Calculated properties

We ran DFT-r2SCAN on a neutral W-site vacancy (6-fold site) in YAgW2O8 (C2/m) (24-atom cell) and found that its net spin moment of the cell is 2 μB and its largest spin moment on one atom is 0.620 μB.
We ran DFT-r2SCAN on Ca2Ir4InGe3 (P-4m2) and found that its density of states within about 0.4 eV of the Fermi level is 0.402 states/eV per atom.
When Mg4VO5(001) surface (I4/m) (6.4 Å film) is calculated with PBEsol+DMFT (remark: not the ground state), the largest lasting moment of a d shell in the paramagnet is 2.940 μB and the largest instantaneous moment of a d shell is 3.001 μB.
We ran DFT (LDA) on a neutral Al-on-Cu antisite in RuCuAl4 (P4/mmm) (under +0.75% of biaxial strain in the (001) plane, 24-atom cell, from the pure elements) (remark: doubtful: it includes the strain energy of another functional's geometry) and found that its formation energy is 0.69 eV.
We ran r2SCAN+D3(BJ) on neutral antisite Zr on the Ti sublattice in Zr2TiGeO8 (C222) (48-atom cell, from the pure elements) and found that its formation energy is -1.03 eV.
When CaMgSb(100) surface (I4/mmm) (8.8 Å film) is calculated with DFT-HSE06 (remark: doubtful: the gap is so narrow that the bands may be crossed or inverted), the calculated smallest direct gap is 0.521 eV.
We ran DFT-HSE06 on neutral H in an interstitial position in Mg3Cd2ZnS6 (P3m1) (48-atom cell) and found that its calculated widest gap near the Fermi level is 1.854 eV and its calculated gap between filled and empty levels is 0.000 eV.
When the (11-20) surface of Ti2GaC (R3m) (4.6 Å film) is calculated with DFT-HSE06, the density of states within about 0.2 eV of the Fermi level is 0.529 states/eV per atom.
When a neutral Se vacancy in CdHg3Se3Te (R3m) (32-atom cell, from the pure elements) is calculated with DFT-r2SCAN, the formation energy is 1.50 eV.
We ran DFT (LDA) on a neutral Ge-site vacancy (next to 2 Ge and 2 Sn) in ordered Sn0.5Ge0.5 (Cm) (36-atom cell, Sn-rich) (remark: doubtful: it includes the strain energy of another functional's geometry) and found that its formation energy is 1.60 eV.
When Sr3Au4Cu2(110) surface (C2/m) (8.3 Å film) is calculated with DFT-r2SCAN, the work function is 2.99 eV.
We ran DFT-r2SCAN on a neutral Mo-site vacancy in Mg2MoPd9 (P4/mmm) (48-atom cell) and found that its mean outward shift of the defect site's first shell of neighbours is 0.014 Å and its largest shift of a host atom is 0.053 Å.
When a neutral Zn-site vacancy (site 4 of 7) in CaPdZn11 (P-1) (26-atom cell) is calculated with DFT-r2SCAN, the density of states within about 0.4 eV of the Fermi level is 0.324 states/eV per atom.
We ran DFT-r2SCAN on a substitutional Si impurity at the P site in ordered AlP0.4Sb0.6 (I-4m2) (1 in 10) and found that its lattice constant a is 4.166 Å, its lattice constant c is 29.61 Å, its mean distance from the doped site to its 4 nearest neighbours is 2.472 Å and its change in volume per atom is 0.458 %.
When a nanosheet of InGa2Te3 (C2/m) (1 layer) is calculated with HSE06+D3, the calculated smallest direct gap is 2.061 eV.
We ran vdW-DF3-opt2 on a neutral Mo-site vacancy in ZrV4Mo (F-43m) (24-atom cell) and found that its density of states within about 0.4 eV of the Fermi level is 1.361 states/eV per atom.
We ran DFT-HSE06 on Mg3Pt7 (C2/m) and found that its density of states within about 0.2 eV of the Fermi level is 0.507 states/eV per atom.
We ran DFT-PBEsol on a (110) slab of MgNbCo2 (about 9 Å thick, with Ir for the outermost Co) and found that its density of states within about 0.2 eV of the Fermi level is 0.597 states/eV per atom.
When ordered In0.5Ga0.5Se (Imm2) is calculated with r2SCAN+D3(BJ), the hole mass (harmonic mean over directions) is 0.261 m_e.
When Ti2TaIr (P4/mmm) is calculated with DFT-r2SCAN, the lattice constant a is 3.099 Å, the lattice constant c is 6.694 Å, the density is 12.11 g/cm³, the mean distance to the nearest neighbour is 2.727 Å and the shortest distance between two atoms is 2.697 Å.
We ran DFT-r2SCAN on monoclinic CsSnCl3(001) surface (P21/c) (23.0 Å film) and found that its ionization potential is 5.98 eV. As measured, CsSnCl3 (Pm-3m) has an ionisation energy of 6.44 eV (film, UPS aligned with DFT DOS).
We ran DFT-r2SCAN on Au3AgCu2(101) surface (P4/mmm) (10.9 Å film) and found that its calculated band gap is 0.00 eV.
When the (11-20) surface of WC-type HfS (P-6m2) (6.7 Å film) is calculated with DFT-HSE06, the calculated band gap is 0.00 eV.
When a substitutional Co impurity at the Ti site in ordered Zr0.5Ti0.5Te2 (P2/m) (1 in 4) is calculated with DFT-HSE06 (remark: doubtful: it includes the strain energy of another functional's geometry), the substitution energy is 2.63 eV.